- Sr3SnZr2O9 [Cmmm, orthorhombic], 12 GPa: DFT-PBEsol electron effective mass m* 0.81 m0
- orthorhombic GeS [Pnma], +3% biaxial strain in the (100) plane: rev-vdW-DF2 theoretical smallest direct gap 1.463 eV [lab value: unstrained GeS (Pnma): smallest direct gap = 1.59 eV (single crystal, 295 K, photoreflectance)]
- GeInSbS4 [R3m, rhombohedral]: DFT (LDA) formation energy -0.4 eV/atom
- Ca2TiSnO6 [P4/mmm, tetragonal]: MACE-MPA-0 (machine-learned potential) VRH shear modulus G 92.15 GPa, Hill Young's modulus EH 233.9 GPa, C11 291.1 GPa, C12 125.5 GPa, C13 95.54 GPa, C33 306.7 GPa
- 8H-SiC [P63mc], +1.6% biaxial strain in the (0001) plane: PBE+D3 electron effective mass m* 0.38 m0 [lab value: unstrained SiC (phase not stated): electron mass = 0.6 m_e (mean value)]
- La2Li3Ag [R-3m, rhombohedral]: MACE-MPA-0 (machine-learned potential) average volume per atom 24 Å^3/atom
- HfMo2N3 [P-6m2], +2.4% biaxial strain in the (0001) plane: DFT (r2SCAN) average volume per atom 11 Å^3/atom
- NaNbOH3 [P-1, triclinic]: SevenNet-l3i5 (machine-learned potential) (remark: doubtful: it relaxed to a cell whose proportions differ from the given one's by over 8%) average volume per atom 12 Å^3/atom
- CuAl2-type Ta2Ni: DFT-PBE electronic density of states near the Fermi level (within about 0.2 eV) 0.976 states/eV per atom
- H2MnO2, ultrathin sheet: hybrid DFT (HSE06) largest on-site spin moment 4.603 μ_B
- ZrSn3S8 [R-3m, rhombohedral], uniaxially strained by -1% along [0001]: PET-OMat-S (machine-learned potential) strain-induced change in total energy 0.552 meV atom⁻¹, axial stress under uniaxial loading (tensile positive) -0.722 GPa
- In3AlN4 [R3m, rhombohedral], +1.6% equibiaxial strain in (0001): LDA (VWN) (remark: doubtful: the gap is so narrow that the bands may be crossed or inverted) theoretical band gap Eg 0.0 eV
- CdZnO2 [I41/amd, tetragonal], at the lattice parameters of MgZnO2: DFT-PBEsol average nearest-neighbor distance ⟨dNN⟩ 2.000 Å, mean bond length between the Cd site and its 6 nearest neighbours 2.181 Å
- PbMoSe4 [P3m1], on the lattice of SnMoSe4: DFT (LDA) electronic density of states near the Fermi level (within about 0.2 eV) 0.736 states/eV per atom
- chalcopyrite ZnSiAs2 [I-42d]: PBEsol+D3(BJ) theoretical smallest direct gap 1.032 eV [lab value: smallest direct gap = 2.12 eV (chalcopyrite, 300 K, A transition, pseudodirect material)]
- Mo2S3Se [P3m1, trigonal], uniaxially strained by +1% along [11-20]: GFN1-xTB (tight binding) (remark: doubtful: it relaxed to a cell whose proportions differ from the given one's by over 8%) strain-induced change in total energy 0.758 meV atom⁻¹, axial stress under uniaxial loading (tensile positive) 1.284 GPa
- PbCdSSe [Pmm2]: PET-OMat-S (machine-learned potential) average volume per atom 28 Å^3/atom
- MgZn [P63/mmc, hexagonal]: CHGNet 0.3.0 (machine-learned potential) average volume per atom 18 Å^3/atom
- GaAl4As5 [Cm, monoclinic]: GFN1-xTB (tight binding) average volume per atom 22 Å^3/atom
- HfSeTe, ultrathin sheet, under an in-plane biaxial strain of +3%: hybrid DFT (HSE06) (remark: doubtful) EA 4.5 eV
- BaSrHf2O6 [Fm-3m]: MACE-MPA-0+D3(BJ) (machine-learned potential) bulk modulus K 168 GPa
- Sr2PdO3 [Immm], -1% uniaxial strain along [001]: HSE06@PBE theoretical band gap Eg 2.0 eV
- Fe3CoPt4Ni4 [Pmm2]: PET-OMat-S (machine-learned potential) formation energy -0.2 eV/atom
- Cu3Ti4O12 [Im-3, cubic]: DFT-PBEsol average volume per atom 10 Å^3/atom
- CdHgZnS3 [P3m1, trigonal], +2% equibiaxial strain in (0001): Stillinger-Weber (force field) frequency of the lowest Γ-point optical mode (negative values denote imaginary frequencies) 57.91 cm^-1
- GdLiAl3 [I4mm, tetragonal], at the lattice parameters of GdCuAl3: DFT-PBEsol average nearest-neighbor distance ⟨dNN⟩ 2.537 Å, mean bond length between the Li site and its 5 nearest neighbours 2.433 Å
- L10 FePd [P4/mmm]: SevenNet-0 (machine-learned potential) average volume per atom 14 Å^3/atom
- WCu [Pm-3m]: rev-vdW-DF2 (remark: without LO-TO splitting) maximum zone-center phonon frequency (no LO-TO splitting) 201 cm^-1
- InGaAlSb3 [P3m1]: SevenNet-0 (machine-learned potential) average volume per atom 32 Å^3/atom
- GaAlP2 [R3m]: PET-OMat-S (machine-learned potential) frequency of the lowest Γ-point optical mode (negative values denote imaginary frequencies) 92.42 cm^-1
- MgSiSb2 [Pna21]: TPSS average volume per atom 31 Å^3/atom
- C [Fd-3m, cubic], [110] axis strained by -1.5%, remaining dimensions unchanged: DFT-PBEsol strain-induced change in total energy 4.936 meV atom⁻¹, axial stress under uniaxial loading (tensile positive) -18.55 GPa